| Crystal | Space group | Theory | Remark | Result | lab value |
|---|---|---|---|---|---|
| Nb<sub>7</sub>Ta<sub>3</sub> | C2/m | r²SCAN | metallic, and in good metals electrons carry most of the heat | B/G 4.47; longitudinal speed of sound 4.66 km s⁻¹; shear sound velocity 1.93 km s⁻¹; average sound speed v<sub>avg</sub> 2.19 km s⁻¹; θ<sub>D</sub> 248 K; minimum lattice contribution to the thermal conductivity 0.69 W/mK | Nb0.7Ta0.3 (alloy, Im-3m): Debye temperature = 263 K (calorimetric, low-temperature specific heat) |
| AlGaIrCo | P4mm | r²SCAN | - | bare conduction-electron plasma energy E<sub>p</sub> 4.81 eV; minimum Drude plasma frequency over polarization directions 4.17 eV; lowest-energy plasmon 21.07 eV; solar absorptance α<sub>s</sub> (opaque) 48 %; light transmittance τ<sub>v</sub> of a 10 nm layer 31 %; width of the energy range where the principal components of Re ε differ in sign 0.00 eV | - |
| C<sub>6</sub>H<sub>16</sub>Ag<sub>2</sub>Br<sub>4</sub>N<sub>2</sub> | P2<sub>1</sub>/c | r²SCAN+rVV10 | - | hydrostatic pressure coefficient of the energy gap 12.8 meV/GPa; calculated band gap volume deformation potential -0.21 eV; calculated dE_g^dir/d ln V -0.28 eV; K 16.0 GPa | - |
| AuCu<sub>2</sub>Cs<sub>2</sub>I<sub>6</sub> | C2/m | HSE | - | calculated bandgap 0.66 eV | - |
| IrRu<sub>5</sub>V<sub>4</sub> | C2/m | r²SCAN | - | DOS at the Fermi level (SOC included) 0.65 per eV per atom; cohesion energy calculated with SO coupling 5.86 eV per atom | - |
| Fr2WF7 | C2/c | r²SCAN+U | - | W–F nearest-neighbor distance 1.92 Å; Fr–F nearest-neighbor distance 2.96 Å | - |
| Ba3SbO6 | P21/c | r²SCAN | - | barium 5p occupation number per atom 5.9; mean energy of the filled barium 5p states measured from the Fermi level -10.57 eV; antimony 5s occupation number per atom 0.7; mean energy of the filled antimony 5s states measured from the Fermi level -6.64 eV; antimony 5p occupation number per atom 1.0; mean energy of the filled antimony 5p states measured from the Fermi level -3.56 eV | - |
| V<sub>2</sub>AgCsCl<sub>8</sub> | P-3 | r²SCAN+U+rVV10 | - | V–Cl nearest-neighbor distance 2.23 Å; Ag–Cl nearest-neighbor distance 2.71 Å; Cs–Cl nearest-neighbor distance 3.70 Å | - |
| Ca2Zn3InGa4 | P-4m2 | r²SCAN | - | bare conduction-electron plasma energy E<sub>p</sub> 5.43 eV; minimum Drude plasma frequency over polarization directions 3.89 eV; lowest-energy plasmon 12.82 eV; plasmonic quality factor −ε<sub>1</sub>/ε<sub>2</sub> at 633 nm 0.03; solar absorptance α<sub>s</sub> (opaque) 40 %; light transmittance τ<sub>v</sub> of a 10 nm layer 19 % | - |
| C12H12AgK5N2O22S4 | P-1 | HSE | - | calculated lowest direct bandgap 2.85 eV; calculated SOC-corrected band gap 2.84 eV | - |
| TlZnAsO4 | P21 | r²SCAN | - | energy above the hull (EAH) 0.0 meV atom⁻¹; cohesive energy 3.97 eV per atom; density ρ 6.02 g cm⁻³; heat of formation with spin-orbit effects included -1.403 eV per atom | - |
| Sc5TaRu6 | Cmmm | r²SCAN | - | Re(ε) at 633 nm 9.9; imaginary permittivity ε″ at 633 nm 15 | - |
| Zr<sub>8</sub>CN<sub>2</sub> | C2/m | r²SCAN | - | avg. Bader charge (Zr) 0.78 e; avg. Bader charge (C) -2.31 e; avg. Bader charge (N) -1.97 e | - |
| CaLa2CoO6 | P-1 | r²SCAN+U | - | μ<sub>0M</sub> 0.091 T | - |
| GaZnCo<sub>2</sub> | P4/mmm | r²SCAN | - | volume per atom 11.8 Å3/atom | - |
| ZnNi<sub>3</sub>Y<sub>2</sub>Si<sub>4</sub> | P-4m2 | r²SCAN | - | spectral reflectance R(λ) at 450 nm 45 %; spectral reflectance R(λ) at 550 nm 46 %; spectral reflectance R(λ) at 633 nm 42 %; spectral reflectance R(λ) at 650 nm 42 % | - |
| Bi<sub>6</sub>GeTe<sub>10</sub> | R-3m | r²SCAN+rVV10 | - | electron mass m* in the basal (ab) plane 0.24 m_0; electron mass parallel to the c-axis 1.6 m_0 | - |
| BaAg5Ga7 | Imm2 | r²SCAN | - | width of the energy range where the principal components of Re ε differ in sign 0.00 eV; interband ε<sub>2</sub> averaged over 800–2500 nm 63 | - |
| Sr2InSn6 | Immm | r²SCAN | - | avg. Bader charge (Sr) 1.33 e; avg. Bader charge (In) 0.11 e; avg. Bader charge (Sn) -0.46 e | - |
| C26H24N2O4 | P-1 | r²SCAN+rVV10 | - | B/G 1.98; longitudinal speed of sound 3.96 km s⁻¹; shear sound velocity 2.18 km s⁻¹; average sound speed v<sub>avg</sub> 2.43 km s⁻¹; θ<sub>D</sub> 348 K; minimum lattice contribution to the thermal conductivity 1.1 W/mK | - |
| Ag<sub>3</sub>Cu | C2/m | r²SCAN | - | copper 3d occupation number per atom 9.8; mean energy of the filled copper 3d states measured from the Fermi level -2.59 eV; silver 4d occupation number per atom 9.9; mean energy of the filled silver 4d states measured from the Fermi level -4.86 eV | - |
| Al<sub>4</sub>AuAg<sub>3</sub>Y<sub>2</sub> | P-4m2 | r²SCAN | - | average volume of yttrium atoms by Bader partitioning 17.1 Å³; average volume of silver atoms by Bader partitioning 29.1 Å³; average volume of gold atoms by Bader partitioning 29.7 Å³; average volume of aluminum atoms by Bader partitioning 11.6 Å³ | - |
| filled skutterudite Fe<sub>4</sub>SrP<sub>12</sub> | - | r²SCAN | - | fractional change in magnetic moment per fractional change in volume 4.89; K 148 GPa | - |
| ThNH | F-43m | r²SCAN | - | average electron effective mass 0.68 m_0 | - |